Calculated properties

InAl₅Sb₂As₄ [Pmm2]
functional: SCAN
average electron effective mass: 0.16 mₑ

ZrPdSe₄ [P2/m], uniaxial strain ε = -2.4% along [001]
functional: LDA
volume per atom: 21.1 Å³/atom

InSc₂AlO₆ [R3], +0.5% equibiaxial strain in (0001)
functional: PBEsol
average electron effective mass: 0.45 mₑ

ZrTiNb₂N₄ [C2/m], uniaxial strain ε = -1% along [100]
functional: MACE-MPA-0 (machine-learned potential)
volume per atom: 11.0 Å³/atom

SrO [P4/nmm]
functional: r²SCAN+rVV10
min. optical phonon freq. at Γ (imag. as negative): 129.1 cm-1

Ga₂AlSb₃ [C2/m], +2% equibiaxial strain in (001)
functional: r²SCAN+D4
N(E) within ~0.2 eV of EF: 0.337 states/eV per atom

Ti₄Ta₃VC₈ [C2/m], uniaxial strain ε = +2.4% along [001]
functional: PET-OMAD-S (machine-learned potential)
volume per atom: 10.3 Å³/atom

ScNbMo2Fe2 [Imm2]
functional: SevenNet-l3i5 (machine-learned potential)
VRH shear modulus G: 38.54 GPa
VRH Young's modulus: 107.9 GPa

In [Pm-3m]
functional: PBE+SOC
N(E) within ~0.2 eV of EF: 0.532 states/eV per atom
mean carrier speed at the Fermi energy: 13.30 10⁵ m/s

PdIrSi [P6̄2m]
functional: PBE
N(E) within ~0.2 eV of EF: 0.640 states/eV per atom

Hf₂Au [I4/mmm]
functional: PET-OMat-S (machine-learned potential)
formation energy from the elements: -0.45 eV atom⁻¹

rocksalt VC [Fm3̄m]
functional: r²SCAN
N(E) within ~0.2 eV of EF: 0.543 states/eV per atom
mean carrier speed at the Fermi energy: 4.879 10⁵ m/s
VRH shear modulus G: 228.7 GPa
VRH Young's modulus: 554.8 GPa
C11: 665.4 GPa
C12: 150.0 GPa
experiment: shear modulus 159 GPa, Young's modulus 431 GPa (cubic face-centered)

In₂PCl [Pmn2₁]
functional: r²SCAN
remark: doubtful: it includes the strain energy of another functional's geometry
formation energy from the elements: -0.56 eV atom⁻¹

ordered Sn₀.₅Ge₀.₅ [Pm]
functional: PBEsol
volume per atom: 28.5 Å³/atom

HgZnSSe [R3m], uniaxial strain ε = -2.4% along [0001]
functional: Stillinger-Weber (force field)
remark: without LO-TO splitting
highest-frequency Γ mode without LO–TO splitting: 427 cm-1

ordered Hf₀.₇₅Ti₀.₂₅Se₂, 2D sheet, +1% in-plane uniaxial strain perpendicular to the shortest lattice vector, other dimensions fixed
functional: PBE
remark: doubtful: the gap is so narrow that the bands may be inverted
direction-averaged hole mass mh (harmonic mean): 0.152 mₑ

Ti₂TaMoCo₈ [P3m1]
functional: LDA
N(E) within ~0.4 eV of EF: 1.570 states/eV per atom
spin polarization ratio near the Fermi energy: -4.07 %
max. atomic spin moment ms: 0.521 μB

Mo₂SSe₂Te [P3m1], under biaxial strain of +1.5% in the (0001) plane, other dimensions fixed
functional: PET-MAD-S 1.6+D3(BJ) (machine-learned potential)
energy relative to the unstrained structure: 5.009 meV atom⁻¹
mean in-plane stress σ∥ (positive = tensile): 2.599 GPa

CsCl-type ZrRu
functional: PBEsol
N(E) within ~0.2 eV of EF: 0.298 states/eV per atom
melting temperature: 2304 K
experiment: melting point 2100 °C (CsCl type)

HfNb5 [P2/m]
functional: r²SCAN
N(E) within ~0.2 eV of EF: 1.386 states/eV per atom

YTlO₃ [R32]
functional: MACE-MPA-0 (machine-learned potential)
bulk modulus: 128 GPa

PbCl2 [P42/mnm], on the lattice of CaCl2
functional: PBE
computed lowest direct bandgap: 2.911 eV
experiment: PbCl2 (Pnma): band gap 4.86 eV (probably a direct gap, at an unstated temperature, from optical spectra, on microcrystals embedded in NaCl)

MoZr4N5 [Immm]
functional: r²SCAN
mass density: 7.547 g/cm³
mean nearest-neighbour distance: 2.251 Å
lattice constant a: 3.200 Å
unit-cell parameter b: 4.556 Å
lattice parameter c: 16.02 Å
mean distance d_avg of the 6 nearest atoms from the Mo site: 2.264 Å

TiSnS₄ [P3̄m1], at a pressure of 1 GPa
functional: PBE+D3(BJ)
remark: doubtful: the gap is so narrow that the bands may be crossed or inverted
computed lowest direct bandgap: 0.433 eV

Zr2Ti3N5 [R-3m]
functional: LDA
volume per atom: 10.1 Å³/atom

Hf₃TiCN₃ [P4mm], +1% equibiaxial strain in (110)
functional: r²SCAN
N(E) within ~0.2 eV of EF: 0.311 states/eV per atom
energy relative to the unstrained structure: 4.141 meV atom⁻¹
mean in-plane stress σ∥ (positive = tensile): 5.817 GPa

B₂NP [R3m], uniaxial strain ε = +0.8% along [0001]
functional: rev-vdW-DF2
energy relative to the unstrained structure: 1.009 meV atom⁻¹
uniaxial normal stress (compression negative): 4.525 GPa

Ti₂CN [P4/mmm]
functional: PW91
D(EF): 0.313 states/eV per atom
mean carrier speed at the Fermi energy: 6.066 10⁵ m/s

Al5BN6 [P3m1]
functional: LDA
average electron effective mass: 0.39 mₑ

NaBaCeSbO₆ [F4̄3m], uniaxial strain ε = -1% along [111]
functional: PBEsol
energy relative to the unstrained structure: 0.417 meV atom⁻¹
uniaxial normal stress (compression negative): -1.136 GPa

TaReS2Te2 [P3m1], +1.5% biaxial strain in the (0001) plane, other dimensions held
functional: PBE
N(E) within ~0.2 eV of EF: 0.833 states/eV per atom

Pb₃ZrTi₂O₉ [Cmmm]
functional: PBEsol
formation energy from the elements: -2.40 eV atom⁻¹